Q: What does DFT (PBEsol) give for Ca2C3 in No. 58?
A: The bulk modulus is 66 GPa.
In experiments on Ca2C3 (monoclinic C2/m), the bulk modulus is 84 GPa (synchrotron powder XRD on decompression).

Q: What does HSEsol give for MgAg2SnSe4 in No. 121?
A: The bulk modulus is 52 GPa.